Formula; Symmetry; Case; Method; Remark; Result; experiment
SnPt2SSe5; P3m1; neutral Se-on-Pt antisite (next to 6 Se), 36-atom cell; rVV10; -; density of states within about 0.4 eV of the Fermi level 0.208 states/eV per atom; -
Ta2AlC MAX phase; -; calcium dopant on a tantalum site (Ca_{Ta}), 1 of 16 replaced; HISS; -; density of states within about 0.4 eV of the Fermi level 0.226 states/eV per atom; -
BaSrCaLaTe4; P2/m; -; DFT (r2SCAN); -; "mean distance from Ba to its 6 nearest neighbours 3.442 Å; mean distance from Sr to its 6 nearest neighbours 3.356 Å"; -
SnPbO3; R-3; -; HSE03; -; computed band gap 3.9 eV; SnPbO3 (Fd-3m): band gap = 2.8 eV (powder, UV-vis diffuse reflectance)
Hf3Ti7Ga3Sb3; P-62m; neutral Hf-on-Ga antisite, 32-atom cell; DFT-PBEsol; -; density of states within about 0.4 eV of the Fermi level 0.858 states/eV per atom; -
LaIrAl; -; (010)-cut slab, ≈8-Å-thick layer, indices in the ordered crystal's lattice basis; MS0; -; work function 3.1 eV; -
TlGeSbBr6; P312; -; N12; -; mean electron mass 0.46 electron masses; -
BaAg2SnSe3Te; P1; iron dopant on a tin site (Fe_{Sn}), 1 of 4 replaced; DFT-PBEsol; doubtful: the moment doesn't fit the electron count, so bands are partly filled on this k-mesh; "net spin moment of the cell 4.499 μB; largest spin moment on one atom 3.299 μB"; -
MgNiP; P63/mmc; arsenic dopant on a phosphorus site (As_{P}), 1 of 8 replaced; DFT-PBEsol; -; substitution energy 0.6 eV; -
SrInB2O6; R-3; aluminum dopant on a boron site (Al_{B}), 1 of 8 replaced; DFT (r2SCAN); -; substitution energy -0.2 eV; -
CoAg2Cu; Pmm2; Mn substituting for Cu, 25% Mn; optB88-vdW; -; "density of states within about 0.4 eV of the Fermi level 0.812 states/eV per atom; spin polarisation near the Fermi level -59.89 %; net spin moment of the cell 10.09 μB; largest spin moment on one atom 3.653 μB"; -
Sc2Au3Ag; P4mm; (110) surface, 9.9 Å film; DFT-PBEsol; -; density of states within about 0.2 eV of the Fermi level 0.556 states/eV per atom; -
RuBiPb; Fdd2; -; WC; -; energy of formation 0.3 eV per atom; -
Co2Pt3Cu; P4/mmm; -; EAM (force field); -; "shear modulus (Hill average) 61.98 GPa; Young's modulus (Hill average) 170.0 GPa; elastic constant C11 322.7 GPa; elastic constant C12 153.6 GPa; elastic constant C13 198.9 GPa; elastic constant C33 245.8 GPa"; -
Zr3S5Se; P1; tellurium dopant on a selenium site (Te_{Se}), 1 of 4 replaced; r2SCAN+D3(BJ); -; "lattice constant a 3.700 Å; lattice constant b 5.980 Å; lattice constant c 9.778 Å; mean distance from the doped site to its 3 nearest neighbours 2.887 Å; change in volume per atom 1.455 %"; -
TaRh; Pmma; zirconium dopant on a tantalum site (Zr_{Ta}) (site 1 of 2), 1 of 12 replaced; SOGGA; -; density of states within about 0.4 eV of the Fermi level 0.851 states/eV per atom; -